Formula	Space group	System	Method	Result	experimental value
Y2O3	R-3	at 2 GPa	DFT-PBEsol	average volume per atom 15 Å3/atom	Y2O3 (Ia-3) at ambient pressure: volume 14.81 Å³/atom (diffraction)
CdZnS2	P63mc	-1% biaxial strain in the (10-10) plane	DFT-PBEsol	hole effective mass mh* harmonically averaged over directions 0.386 m0; energy difference ΔE with respect to the unstrained lattice 1.689 meV per atom; mean in-plane stress (negative in compression) -1.078 GPa	-